When LaTiAl₂O₆ (lanthanum titanium aluminum oxide) (P4/mmm) is calculated with r²SCAN, the formation energy is -3.1 eV/atom.
We ran GGA-PBEsol on V₂PdAgS₄ (vanadium palladium silver sulfide) (P312) and found that its formation energy is -0.8 eV/atom.
When C₂₀H₁₀N₄Se₂ (P1̄) is calculated with rVV10, the formation energy is 0.0 eV/atom.
When HgTiPt6 (P4/mmm) is calculated with rMS-RPBEl (remark: doubtful: it includes the strain energy of another functional's geometry), the formation energy is -0.5 eV/atom.
When La₄AsSe₇ (P4̄m2) is calculated with r²SCAN, the formation energy is -1.9 eV/atom.
When Co2Cu2Ni3 (R3m) is calculated with SevenNet-l3i5 (machine-learned potential), the formation energy is 0.0 eV/atom.
When Fr₃RbNa₂BiAs (P3m1) is calculated with GGA-PBEsol, the formation energy is -0.3 eV/atom.
When intermetallic Pt₅Al₃ (Cmmm) is calculated with r²SCAN, the formation energy is -1.0 eV/atom. Measurements on Pt5Al3 (Pbam) find a formation enthalpy of -704 kJ/mol, or -0.9121 eV/atom (quoted from the de Boer and Pretorius compilations).
We ran HSE on ZrAg₃S₄ (zirconium silver sulfide) (P4̄3m) (remark: doubtful: it includes the strain energy of another functional's geometry) and found that its formation energy is -0.6 eV/atom.
When La₂FeAlO₆ (lanthanum iron aluminum oxide) (P4/mmm) is calculated with HSE (remark: doubtful: it includes the strain energy of another functional's geometry), the formation energy is -3.0 eV/atom.
When ordered SnS₀.₂Te₀.₈ (R3̄m) is calculated with HSE (remark: doubtful: it includes the strain energy of another functional's geometry), the formation energy is -0.3 eV/atom.
We ran MACE-MPA-0 (machine-learned potential) on GaBiSe₂ (gallium bismuth selenide) (R3̄m) and found that its formation energy is -0.3 eV/atom.